Calculations on Nb2Mo3Se10 (space group Cm) ((001) in-plane biaxial strain of -1.2%) with GFN1-xTB (tight binding) (remark: doubtful: it relaxed to a cell whose proportions differ from the given one's by over 8%) yield a volume of 18.3 Å³ per atom.

With SevenNet-0 (machine-learned potential), we obtain for Ag5BiO5 (space group C2/m) a volume of 15.1 Å³ per atom.

Calculations on In13C2 (space group R-3m) with r2SCAN yield a volume of 28.4 Å³ per atom.

With rVV10, we obtain for SnClF3 (space group Cmcm) (under 4 GPa) a volume of 16.2 Å³ per atom.

With PBEsol, we obtain for Tl2PdS2 (space group Cmc2_1) a volume of 23.7 Å³ per atom.

Calculations on MnCo4Al5 (space group P4/mmm) (uniaxial strain ∥ [100]: +0.75%) with PET-OMat-S (machine-learned potential) yield a volume of 11.9 Å³ per atom.

With MACE-MPA-0 (machine-learned potential), we obtain for Pb4Cu4TeSSe4 (space group P-1) a volume of 24.5 Å³ per atom.

Calculations on KLiZn3O4 (space group Cm) with HSE06 yield a volume of 12.5 Å³ per atom.

Calculations on CoAg (space group R-3m) with r2SCAN yield a volume of 14.4 Å³ per atom.

With SevenNet-l3i5 (machine-learned potential), we obtain for Ni3Au6Sn2Bi (space group P3m1) a volume of 19.2 Å³ per atom.

With PBEsol, we obtain for Na2TlPTe4 (space group I-42m) (remark: doubtful: it relaxed to a cell whose proportions differ from the given one's by over 8%) a volume of 32.8 Å³ per atom.

Experimentally, C18H12N4 (P-1) at ambient pressure has a volume of 11.19 Å³/atom (295 K, diffraction). Calculations on C18H12N4 (space group P-1) (under 1 GPa) with r²SCAN+rVV10 yield a volume of 9.7 Å³ per atom.